With r2SCAN, we obtain for SrCd6ZnAg3 [Amm2] a cell parameter a of 4.559 Å, a lattice constant b of 7.935 Å, a lattice parameter c of 13.41 Å, a ρ of 7.883 g/cc, an average nearest-neighbor distance ⟨d_NN⟩ of 2.825 Å and a shortest bond length from Cd to its first coordination sphere of 2.735 Å.

Calculations on CuSn3O4 [P4mm] (+2% biaxial strain in the (001) plane) with r²SCAN+rVV10 yield a cell parameter a of 3.873 Å, a lattice parameter c of 17.59 Å, a ρ of 6.085 g/cc, an average nearest-neighbor distance ⟨d_NN⟩ of 2.134 Å, a shortest bond length from Cu to its first coordination sphere of 1.958 Å and a longest Cu bond length in the first coordination shell of 1.967 Å.

With r2SCAN, we obtain for Ta2O5 [Pbam] ([100] axis strained uniaxially by -1%) a cell parameter a of 5.586 Å, a lattice constant b of 12.12 Å, a lattice parameter c of 3.566 Å, a ρ of 6.081 g/cc, an average nearest-neighbor distance ⟨d_NN⟩ of 1.863 Å and a shortest bond length from O to its first coordination sphere of 1.818 Å. When unstrained Ta2O5 (α, orthorhombic (low)) is measured, the density is 8.3 g/cm³.

With HSE06+D3, we obtain for C8H9BrN2O3 [P-1] a cell parameter a of 7.770 Å, a lattice constant b of 8.335 Å, a lattice parameter c of 9.360 Å, a ρ of 1.760 g/cc and an average nearest-neighbor distance ⟨d_NN⟩ of 1.152 Å. In the lab, it shows a = 7.768, b = 8.497, c = 9.342 Å (298 K, on the paper's own axes).

With HSE06, we obtain for CsCaBi [P4/nmm] (pressure: 3 GPa) a cell parameter a of 5.289 Å, a lattice parameter c of 8.594 Å, a ρ of 5.276 g/cc, an average nearest-neighbor distance ⟨d_NN⟩ of 3.347 Å and a mean Ca-site bond distance (CN = 4) of 3.159 Å.

Calculations on BaCu2SiSe4 [I222] ([100] axis strained uniaxially by -0.8%) with HSE06 yield a cell parameter a of 6.413 Å, a lattice constant b of 7.622 Å, a lattice parameter c of 8.329 Å, a ρ of 4.963 g/cc, an average nearest-neighbor distance ⟨d_NN⟩ of 2.429 Å and a shortest bond length from Ba to its first coordination sphere of 3.392 Å. In the lab, unstrained BaCu2SiSe4 (trigonal) shows a density of 5.281 g/cm³ (single crystal, calculated from X-ray cell).

Calculations on Fe6In2SnPb3 [Imm2] (pressure: 3 GPa) with r2SCAN (remark: not the ground state) yield a cell parameter a of 5.337 Å, a lattice constant b of 9.134 Å, a lattice parameter c of 9.253 Å, a ρ of 9.608 g/cc, an average nearest-neighbor distance ⟨d_NN⟩ of 2.670 Å and a shortest bond length from In to its first coordination sphere of 2.669 Å.

Calculations on TiMo2TaS8 [P-6m2] ([1-100] axis strained uniaxially by +0.8%) with r²SCAN+D3(BJ) yield a cell parameter a of 3.264 Å, a lattice parameter c of 24.38 Å, a ρ of 5.028 g/cc, an average nearest-neighbor distance ⟨d_NN⟩ of 2.423 Å, a shortest bond length from S to its first coordination sphere of 2.411 Å and a longest S bond length in the first coordination shell of 2.455 Å.

With r2SCAN, we obtain for Ag2HgSnS2Se2 [Fmm2] a cell parameter a of 8.237 Å, a lattice constant b of 8.466 Å, a lattice parameter c of 12.11 Å, a ρ of 5.953 g/cc and an average nearest-neighbor distance ⟨d_NN⟩ of 2.511 Å.

Calculations on CaAuSb [P6_3mc] with r2SCAN yield a cell parameter a of 4.649 Å, a lattice parameter c of 8.097 Å, a ρ of 7.862 g/cc, an average nearest-neighbor distance ⟨d_NN⟩ of 2.878 Å, a shortest bond length from Au to its first coordination sphere of 2.716 Å and a longest Au bond length in the first coordination shell of 3.535 Å.

Calculations on BaPbRu2O6 [P3m1] with r2SCAN yield a cell parameter a of 5.779 Å, a lattice parameter c of 5.104 Å, a ρ of 7.229 g/cc and an average nearest-neighbor distance ⟨d_NN⟩ of 2.094 Å.

Calculations on CuInSi2O6 [R3] (biaxially strained by +0.5% in the (0001) plane) with HSE06 yield a cell parameter a of 4.820 Å, a lattice parameter c of 14.59 Å, a ρ of 5.608 g/cc, an average nearest-neighbor distance ⟨d_NN⟩ of 1.832 Å, a shortest bond length from Si to its first coordination sphere of 1.772 Å and a longest Si bond length in the first coordination shell of 1.823 Å.